Simulation summary

Crystal	Space group	System	Method	Remark	Result	experiment
wurtzite zinc monoselenide	P63mc	-	DFT (r2SCAN)	-	density 5.269 g/cm³; mean distance to the nearest neighbour 2.453 Å; lattice constant a 3.998 Å; lattice constant c 6.573 Å; shortest distance from Zn to another atom 2.453 Å	density = 5.266 g/cm³ (wurtzite), a = 3.996 Å (wurtzite, 298 K)
V4GaSiC2	P-6m2	-	DFT (r2SCAN)	-	density 5.887 g/cm³; mean distance to the nearest neighbour 2.164 Å; lattice constant a 2.932 Å; lattice constant c 12.34 Å; mean distance from the Si site to its 12 nearest neighbours 2.733 Å	-
Zn2PS4	I-42m	-	DFT (r2SCAN)	-	density 3.352 g/cm³; mean distance to the nearest neighbour 2.243 Å; lattice constant c 9.801 Å	-
Hf2PtSi2	Immm	-	DFT (r2SCAN)	-	density 12.28 g/cm³; mean distance to the nearest neighbour 2.527 Å; lattice constant a 3.780 Å; lattice constant b 5.368 Å; lattice constant c 8.105 Å; mean distance from the Pt site to its 4 nearest neighbours 2.424 Å	-
ScAgZnAl	F-43m	+3% equibiaxial strain in (001)	DFT (r2SCAN)	-	density 5.890 g/cm³; mean distance to the nearest neighbour 2.824 Å; shortest distance from Zn to its first shell of neighbours 2.824 Å; longest distance from Zn to its first shell of neighbours 2.824 Å; strain normal to the (001) plane -3.599 %	-
LiInRuH6	P312	-	DFT (r2SCAN)	-	density 4.271 g/cm³; mean distance to the nearest neighbour 1.774 Å; lattice constant a 4.651 Å; lattice constant c 4.749 Å; mean distance from the Li site to its 6 nearest neighbours 2.034 Å	-
ordered Cs0.75K0.25H	Cmmm	-	DFT (r2SCAN)	-	density 3.053 g/cm³; mean distance to the nearest neighbour 3.050 Å; lattice constant a 8.824 Å; lattice constant b 12.44 Å; lattice constant c 4.379 Å; mean distance from Cs to its 6 nearest neighbours 3.148 Å	-
Zr2ReRh	P4/mmm	-	DFT (r2SCAN)	-	density 11.06 g/cm³; mean distance to the nearest neighbour 2.836 Å; lattice constant a 3.296 Å; lattice constant c 6.517 Å; mean distance from the Re site to its 8 nearest neighbours 2.828 Å	-
Ca2BN2Br	R-3m	-	DFT (r2SCAN)	-	density 2.957 g/cm³; mean distance to the nearest neighbour 1.980 Å; lattice constant a 3.866 Å; lattice constant c 25.88 Å; mean distance from the Br site to its 6 nearest neighbours 3.122 Å	a = 3.869 Å
NbW	Cmmm	-	DFT (r2SCAN)	-	density 13.70 g/cm³; mean distance to the nearest neighbour 2.790 Å; lattice constant a 3.218 Å; lattice constant b 4.559 Å; lattice constant c 4.571 Å; mean distance from the Nb site to its 8 nearest neighbours 2.793 Å	-
MnTiF6 (manganese fluorotitanate)	P-1	-	DFT-PBEsol	-	density 3.095 g/cm³; mean distance to the nearest neighbour 1.900 Å; lattice constant a 5.425 Å; lattice constant b 5.426 Å; lattice constant c 5.531 Å; mean distance from the Ti site to its 6 nearest neighbours 1.876 Å	MnTiF6 (VF3 type, R-3c): density = 3.09 g/cm³ (powder, X-ray density)
Rb2SeCl4I2	I4/mmm	-	DFT (r2SCAN)	-	density 3.552 g/cm³; mean distance to the nearest neighbour 2.803 Å; lattice constant a 7.673 Å; mean distance from I to its nearest neighbour 2.805 Å	-
BPS4 (boron thiophosphate)	I222	-	r²SCAN+D3(BJ)	-	density 2.183 g/cm³; mean distance to the nearest neighbour 1.951 Å; lattice constant a 5.233 Å; lattice constant b 5.600 Å; lattice constant c 8.826 Å; mean distance from the B site to its 4 nearest neighbours 1.934 Å	density = 2.12 g/cm³ (α, orthorhombic, calculated from measured lattice parameters, X-ray), a = 5.25, b = 5.6, c = 9.04 Å (diffraction, on the paper's own axes)
ZrFeIrIn	F-43m	-	DFT (r2SCAN)	-	density 11.63 g/cm³; mean distance to the nearest neighbour 2.761 Å; lattice constant a 6.377 Å; mean distance from the Zr site to its 8 nearest neighbours 2.761 Å	-
Au2SbCuIn2	P-4m2	-	DFT (r2SCAN)	-	density 9.982 g/cm³; mean distance to the nearest neighbour 2.774 Å; lattice constant a 4.503 Å; lattice constant c 6.637 Å; mean distance from the Sb site to its 8 nearest neighbours 3.027 Å	-
B6AlP5As2	R3m	-	DFT (r2SCAN)	-	density 3.562 g/cm³; mean distance to the nearest neighbour 2.014 Å; lattice constant a 3.298 Å; lattice constant c 58.87 Å; mean distance from the B site to its 4 nearest neighbours 2.010 Å	-
CdHg4Se4Te	Cm	-	DFT-PBEsol	-	density 7.582 g/cm³; mean distance to the nearest neighbour 2.666 Å; lattice constant a 14.53 Å; lattice constant b 4.389 Å; lattice constant c 10.73 Å; β of the conventional cell 119.6 °	-
ZrNb5N6	P-6m2	-	DFT (r2SCAN)	-	density 8.156 g/cm³; mean distance to the nearest neighbour 2.211 Å; lattice constant a 2.998 Å; lattice constant c 16.73 Å; mean distance from the Zr site to its 6 nearest neighbours 2.271 Å	-
MnMoN2	P63/mmc	-	DFT (r2SCAN)	not the ground state	density 7.346 g/cm³; mean distance to the nearest neighbour 2.149 Å; lattice constant a 2.938 Å; lattice constant c 10.82 Å; mean distance from the Mn site to its 6 nearest neighbours 2.213 Å	-
MgBi2S6	C2/m	-	DFT-PBEsol	-	density 4.869 g/cm³; mean distance to the nearest neighbour 2.311 Å; lattice constant a 13.17 Å; lattice constant b 3.947 Å; lattice constant c 8.365 Å; β of the conventional cell 95.52 °	-
CdSiN2	I-4m2	-	DFT (r2SCAN)	-	density 3.645 g/cm³; mean distance to the nearest neighbour 1.748 Å; lattice constant a 3.683 Å; lattice constant c 11.32 Å; mean distance from the Si site to its 2 nearest neighbours 1.591 Å	-
BaSrSc2S6	Cm	-	DFT (r2SCAN)	-	density 3.235 g/cm³; mean distance to the nearest neighbour 2.486 Å; lattice constant a 13.83 Å; lattice constant b 5.181 Å; lattice constant c 7.557 Å; β of the conventional cell 106.0 °	-
V3Mo3Ni2	R32	-	DFT-PBEsol	-	density 8.786 g/cm³; mean distance to the nearest neighbour 2.415 Å; lattice constant a 6.686 Å; lattice constant c 8.174 Å; mean distance from V to its 14 nearest neighbours 2.740 Å; mean distance from Mo to its 14 nearest neighbours 2.751 Å	-
Mg3N2 (trimagnesium dinitride)	R-3c	-	DFT (r2SCAN)	-	density 2.804 g/cm³; mean distance to the nearest neighbour 2.089 Å; lattice constant a 5.386 Å; lattice constant c 14.28 Å; mean distance from the Mg site to its 4 nearest neighbours 2.145 Å	Mg3N2 (cubic, Ia-3): density = 2.71 g/cm³ (298 K)
KBeAs	P-6m2	-	DFT (r2SCAN)	-	density 3.001 g/cm³; mean distance to the nearest neighbour 2.639 Å; lattice constant a 3.875 Å; lattice constant c 5.235 Å; mean distance from the As site to its 3 nearest neighbours 2.237 Å	-
Mo8CrW	P-1	-	DFT (r2SCAN)	-	density 10.90 g/cm³; mean distance to the nearest neighbour 2.686 Å; lattice constant a 5.180 Å; lattice constant b 5.183 Å; lattice constant c 6.260 Å; mean distance from Cr to its 8 nearest neighbours 2.691 Å	-
Cd2HgZn3O6	P3m1	-	DFT (r2SCAN)	-	density 7.082 g/cm³; mean distance to the nearest neighbour 2.027 Å; lattice constant a 3.354 Å; lattice constant c 17.27 Å; mean distance from the Cd site to its 4 nearest neighbours 2.167 Å	-
WTaRh6	P-6m2	-	DFT (r2SCAN)	-	density 14.34 g/cm³; mean distance to the nearest neighbour 2.696 Å; lattice constant a 5.481 Å; lattice constant c 4.373 Å; mean distance from the Ta site to its 12 nearest neighbours 2.727 Å	-
Mn2Co3RuSn2	Fmmm	-	DFT (r2SCAN)	-	density 9.331 g/cm³; mean distance to the nearest neighbour 2.622 Å; lattice constant a 6.300 Å; lattice constant b 8.386 Å; lattice constant c 8.424 Å; mean distance from Co to its 14 nearest neighbours 2.800 Å	-
CoAl2	Cmcm	-	DFT (r2SCAN)	-	density 4.949 g/cm³; mean distance to the nearest neighbour 2.482 Å; lattice constant a 3.376 Å; lattice constant b 11.60 Å; lattice constant c 3.869 Å; mean distance from the Co site to its 12 nearest neighbours 2.623 Å	-
CaZrPt2Al	I-4m2	-	DFT (r2SCAN)	-	density 8.738 g/cm³; mean distance to the nearest neighbour 2.769 Å; lattice constant a 4.231 Å; lattice constant c 11.65 Å; mean distance from the Zr site to its 8 nearest neighbours 2.819 Å	-
AgGa	P-6m2	-	DFT (r2SCAN)	-	density 8.683 g/cm³; lattice constant a 2.973 Å; mean distance from the Ag site to its 12 nearest neighbours 2.889 Å	-